First-principles data

Compound  Symmetry  System  Functional  Remark  Valence band maximum below the vacuum level [eV]  measured
GeP  -  two-dimensional crystal  HSEsol  -  6.10  -
HfO3Sn  R-3  two-dimensional crystal, number of layers: 1  r2SCAN+rVV10  -  5.82  -
O2Si(010) surface  Pna21  14.1 Å slab  HSE06@PBE  -  9.41  O2Si (amorphous): ionisation energy = 9.4 eV
F6K2Pt(10-10) surface  P-3m1  20.4 Å slab  r²SCAN  -  6.28  -
GeTe  -  (100) surface slab, thickness ≈ 12 Å  LDA  -  4.45  -
sphalerite SeZn(110) surface  -  8.0 Å slab  PBEsol  -  5.70  ionisation energy = 6.82 eV ((110) face)
Bi4Sb2Te9  C2/m  two-dimensional crystal, number of layers: 1  PBE+D3(BJ)  -  5.13  -
24H-CdI2  P3m1  two-dimensional crystal, 4-layer  PBE+D3(BJ)  -  6.23  -
o-HfO2(100) surface  Pca21  10.4 Å slab  PW91  doubtful: the cells may differ in a second way, such as a distortion that only some of them made, so their differences needn't come from the stated change  7.20  -
ordered TiSe1.5S0.5  -  two-dimensional crystal  HSE06  -  6.73  -
HfPtSSe3  Pm  two-dimensional crystal, number of layers: 1  LDA  doubtful  5.61  -
Cd2HgTe3(100) surface  I-4m2  7.1 Å slab  PBE  -  5.17  -
Sc2SeTe2  -  neutral Se-on-Te antisite (6-fold site) in a sheet, 35-atom cell  PBE  doubtful  5.48  -
PSi  -  two-dimensional crystal  PBEsol  -  5.79  -
thortveitite-type O7V2Zn2(110) surface  -  5.0 Å slab  HSE06  -  8.80  -
BiSbSnTe4  R3m  two-dimensional crystal, number of layers: 1  HSEsol  doubtful  5.32  -